Ti$_{3}$Nb (Amm2) was studied in r2SCAN, where its mean density of states in a window of roughly ±0.2 eV centred on E$_{F}$ equals 1.578 states/eV per atom, its Fermi velocity averaged over the Fermi surface equals 2.626 10⁵ m/s, its Drude plasma energy ħω_p averaged over directions equals 4.662 eV and its direction-averaged ρλ equals 7.124 10⁻¹⁶ Ω m².

InGa5P3Sb3 (P3m1) (at 2 GPa) was studied in r2SCAN (remark: without LO-TO splitting), where its highest Γ-point phonon frequency equals 368 cm^-1.

Cs$_{2}$NaIrCl$_{6}$ (Fm$\bar{3}$m) (+1.6% uniaxial strain along [110]) was studied in LDA, where its calculated VBM–CBM gap equals 1.3 eV.

Within r²SCAN+rVV10, CsInS2 (R-3m) is found to have a formation energy of -1.2 eV atom⁻¹.

AgCuF6 (R-3) (-1.2% biaxial strain in the (11-20) plane) was studied in HSE06, where its unit-cell parameter c equals 13.40 angstrom, its ρ equals 4.685 g cm⁻³, its average nearest-neighbour interatomic distance equals 1.894 angstrom, its distance from fluorine to the closest atom in its first coordination shell equals 1.869 angstrom, its first-shell F bond distance (max.) equals 2.049 angstrom and its out-of-plane strain normal to (11$\bar{2}$0) equals 0.447 %.

Ba$_{6}$SrCa$_{2}$Zn$_{3}$ (Cmm2) was studied in vdW-DF-cx, where its mean density of states in a window of roughly ±0.4 eV centred on E$_{F}$ equals 1.201 states/eV per atom.

ScWO$_{4}$ (Cmmm) was studied in PBEsol, where its average volume per atom equals 11 Å3/atom.

Within rMS-RPBEl, SrZrPd$_{2}$ (P4/mmm) (remark: doubtful) is found to have a Fermi velocity averaged over the Fermi surface of 4.140 10⁵ m/s.

Within r2SCAN, SiC (Imm2) (-0.8% biaxial strain in the (100) plane) (remark: without LO-TO splitting) is found to have a highest Γ-point phonon frequency of 920 cm^-1. Experimentally, unstrained SiC (3-layer polytype, F-43m) has a highest zone-centre phonon of 795 cm⁻¹ (Raman).

Within PBEsol, Mg5CdTe2SSe3 (Pmm2) is found to have a maximum zone-centre phonon frequency ω$_{max}$ of the modelled cell of 289.6 cm^-1.

Within HLE16, CsK$_{3}$Ag$_{2}$As$_{2}$ (Pm) is found to have a ⟨ε$_{∞}$⟩ of 5.120 and a directionally averaged long-wavelength refractive index of 2.263.

PtAu5 (C2/m) (at 8 GPa) was studied in r2SCAN, where its mean density of states in a window of roughly ±0.2 eV centred on E$_{F}$ equals 0.324 states/eV per atom.

Within N12, RuCu8 (I4/mmm) is found to have a mean density of states in a window of roughly ±0.2 eV centred on E$_{F}$ of 0.659 states/eV per atom.

Within r2SCAN, SrSbO2Cl (Cmcm) is found to have an average electron effective mass of 0.73 m_0.

Within MACE-MPA-0 (machine-learned potential), ScCu$_{4}$ZnAl$_{2}$ (P4/mmm) (remark: without LO-TO splitting) is found to have a highest Γ-point phonon frequency of 283 cm^-1.

NaAuZn$_{2}$Sn (I4mm) (on the lattice of SrAuZn2Sn) was studied in HSE06 (remark: without LO-TO splitting), where its highest Γ-point phonon frequency equals 154 cm^-1.

Within PET-OMAD-S (machine-learned potential), B4AlN2As3 (R3m) is found to have a formation energy of -0.2 eV atom⁻¹.

Ti$_{4}$TaAg$_{3}$ (P4/mmm) was studied in SG4, where its mean density of states in a window of roughly ±0.2 eV centred on E$_{F}$ equals 1.186 states/eV per atom.

double perovskite Ba$_{2}$ScNbO$_{6}$ was studied in PET-OMat-S (machine-learned potential), where its average κ$_{L}$ at 300 K equals 5.248 W/m-K and its average κ$_{L}$ at 300 K (isotopically pure) equals 5.261 W/m-K.

YCuHfS$_{4}$ (Imma) was studied in PET-OMAD-S (machine-learned potential), where its lowest ω$_{opt}$(Γ) (< 0 if imaginary) equals 49.45 cm^-1, its average κ$_{L}$ at 300 K equals 2.646 W/m-K and its average κ$_{L}$ at 300 K (isotopically pure) equals 2.652 W/m-K.

MnInAl (Pmmm) was studied in HSE06, where its calculated VBM–CBM gap equals 0.0 eV.

ScGaIn$_{2}$S$_{6}$ (Pm) (on the lattice of ScGaBi2S6) was studied in HSE06, where its calculated VBM–CBM gap equals 2.5 eV.

Within LDA, CoN (F-43m) (-1.5% uniaxial strain along [110]) (remark: without LO-TO splitting) is found to have a highest Γ-point phonon frequency of 673 cm^-1.

Within HSE06, CoPdNi$_{2}$ (R3m) is found to have a mean density of states in a window of roughly ±0.2 eV centred on E$_{F}$ of 0.308 states/eV per atom, a spin polarization near the Fermi level of -21.29 % and a highest spin moment of any atom of 2.221 μB.